Q: What does DFT-PBEsol give for tetragonal H2 K1 Li1 O2 (P-4m2)?
A: The V/N is 11.3 Å³/atom.

Task: estimate the GLLB-SC result for rhombohedral As1 F6 Rb1 (R-3) (uniaxial strain ∥ [0001]: -2.4%, transverse dimensions constant).
Answer: calculated lowest direct band-gap energy E_dir 8.931 eV

Task: estimate the LDA (VWN) result for 2H-WS2 (+1.5% (0001) biaxial strain).
Answer: hole effective mass m_h* harmonically averaged over directions 0.632 m0
Experiment gives WS2 (single-layer 2H, P63/mmc) a hole mass of 0.45 m_e (monolayer, doped, 85 K, ARPES).

Q: What does DFT-PBEsol give for trigonal N2 Ta1 V1 (P-3m1)?
A: The ρ_calc is 11.21 g/cm^3, the average distance from each atom to its closest neighbor is 2.117 Å, the unit-cell parameter a is 2.830 Å, the c-axis lattice parameter is 5.552 Å and the mean distance d_avg of the 6 nearest atoms from the Ta site is 2.201 Å.

Task: estimate the DFT-PBEsol result for trigonal N3 Ta2 (P-3m1) (constrained to the V2N3 lattice).
Answer: near-Fermi-level density of states (DOS, window half-width ≈ 0.2 eV) 0.237 states/eV per atom

Q: What does DFT-PBEsol give for a 2D slab of In1 Se1 (+4% uniaxial strain along the shortest lattice vector)?
A: The unit-cell parameter a is 4.163 Å, the unit cell dimension b is 11.01 Å, the average distance from each atom to its closest neighbor is 2.666 Å, the geometric thickness (center to center of the outermost atoms) is 3.298 Å, the shortest In–neighbor distance in the first coordination shell is 2.666 Å and the longest In–X distance (X = first-shell neighbor) is 2.758 Å.

Task: estimate the DFT-PBE result for orthorhombic Nb2 O9 Pb3 Zr1 (Pmm2).
Answer: V/N 14.1 Å³/atom

Task: estimate the PBE+U result for rhombohedral Mg1 Mn3 O7 (R-3).
Answer: maximum local spin moment 3.160 μ_B

Q: What does PET-OMat-S (machine-learned potential) give for cubic Ag1 Li1 (Pm-3m) (constrained to the AgMg lattice)?
A: The bulk modulus B_0 is 21 GPa.

Q: What does DFT-PBE give for rhombohedral Co2 Ni1 Ru1 Si8 (R3m) (-1% uniaxial deformation along [0001])?
A: The V/N is 13.4 Å³/atom.

Q: What does DFT-PBEsol give for Li2Sr2CTe (Pmn21) (+1.6% uniaxial strain along [100])?
A: The longest Te–X distance (X = first-shell neighbor) is 3.362 Å and the average lateral strain is -0.582 %.

Q: What does DFT-r2SCAN give for CsHg4As3 (P4/mmm)?
A: The V/N is 28.5 Å³/atom.